First-principles data

We ran r2SCAN on rhombohedral AlVCl6 [R-3] and found that its formation energy is -1.59 eV per atom. When Ga2TaNbO8 [Cmmm] is calculated with SevenNet-l3i5 (machine-learned potential), the volume is 11.4 Å³ per atom. We ran r2SCAN on hexagonal hafnium monosulfide (HfS) [P63/mmc] (lattice fixed to that of TiS) (remark: without LO-TO splitting) and found that its highest zone-center phonon is 436 cm⁻¹. When Hf2ScN [P63/mmc] is calculated with PET-OMat-S (machine-learned potential), the formation energy is -0.90 eV per atom. We ran r2SCAN on PdAuSn [F-43m] and found that its density of states within about 0.2 eV of the Fermi level is 0.450 states/eV per atom, its mean Fermi velocity is 9.781 10⁵ m/s, its Drude plasma energy (mean over directions) is 7.443 eV and its resistivity times mean free path, ρλ (mean over directions) is 8.789 10⁻¹⁶ Ω m². We ran LAK on tetragonal MgPd5Se [P4/mmm] and found that its formation energy is -0.40 eV per atom. When tetragonal Cr6AlSi [P4/mmm] is calculated with PBEsol (remark: doubtful), the bulk modulus is 180 GPa. Experiment gives unstrained InVO4 (Cmcm) a highest zone-centre phonon of 918 cm⁻¹ (Raman). We ran PET-OMat-S (machine-learned potential) on InVO4 [Cmcm] (+0.75% shear strain between [010] and [001]) (remark: without LO-TO splitting) and found that its highest zone-center phonon is 896 cm⁻¹. We ran r2SCAN on monoclinic InGaAl2N4 [C2/m] (at 2.5 GPa) and found that its longest distance from Ga to its first shell of neighbours is 2.159 Å and its change in volume is -1.024 %. As measured, unstrained LiNbO3 (R3c) has a volume of 10.55 Å³/atom (diffraction). When trigonal LN (ε_biax = -1% in the (0001) plane) is calculated with r²SCAN+rVV10, the volume is 10.3 Å³ per atom. When rhombohedral RbK2Ag3Sb2 [R-3m] is calculated with rev-vdW-DF2, the electron effective mass is 0.25 electron masses. We ran LDA on orthorhombic In2Al2N3As [Cmm2] (at 4.5 GPa) and found that its volume is 14.5 Å³ per atom. We ran r2SCAN on tetragonal ZrTiPd [P4/mmm] and found that its density of states within about 0.2 eV of the Fermi level is 0.687 states/eV per atom, its Drude plasma energy (mean over directions) is 3.819 eV, its Drude plasma energy (in the basal plane) is 4.088 eV, its Drude plasma energy (along c) is 3.216 eV, its resistivity times mean free path, ρλ (mean over directions) is 14.05 10⁻¹⁶ Ω m² and its resistivity times mean free path, ρλ (in the basal plane) is 12.26 10⁻¹⁶ Ω m². We ran B3LYP on Mg2C [Fm-3m] (+2.25% biaxial strain in the (110) plane, other dimensions held) and found that its computed band gap is 2.04 eV. We ran LDA on rhombohedral RbNaPtH2 [R3m] and found that its static dielectric constant is 7.8. We ran HSE06+BSE on rhombohedral MgSc2HfO6 [R3] and found that its binding energy of the lowest direct exciton is 0.982 eV, its energy of the lowest bright exciton is 5.470 eV and its refractive index at 589 nm with excitons is 2.105. When K2HgTe [Fm-3m] is calculated with PBEsol, the static dielectric constant is 14.8. When tetragonal Ru2PtPd [P4/mmm] (lattice fixed to that of Fe2PtPd) is calculated with SevenNet-0 (machine-learned potential), the lowest optical phonon at the zone centre (negative if imaginary) is -160.2 cm⁻¹. When orthorhombic Ti4Pt4Pb3Si [Amm2] is calculated with PET-OMAD-S (machine-learned potential) (remark: without LO-TO splitting), the highest zone-center phonon is 326 cm⁻¹. We ran PBEsol on rhombohedral BaPd4O8 [R-3m] (lattice fixed to that of BaNi4O8) (remark: doubtful: a missing or small moment may come from starting with too little spin, or none) and found that its density of states within about 0.4 eV of the Fermi level is 0.621 states/eV per atom. When cubic Cs2SrMnBr6 [Fm-3m] is calculated with PBEsol+SOC, the magnetic moment is 0.50 μB per atom. When NbPtCu4 [F-43m] (+0.8% biaxial strain in the (110) plane) is calculated with PBEsol, the volume is 12.8 Å³ per atom. When cubic CaAl2La [Fm-3m] is calculated with LDA (VWN), the density of states within about 0.2 eV of the Fermi level is 0.750 states/eV per atom and the mean Fermi velocity is 4.270 10⁵ m/s. We ran PET-OMat-S (machine-learned potential) on Zn3WN4 [I-42m] (-1% biaxial strain in the (100) plane) and found that its volume is 12.4 Å³ per atom.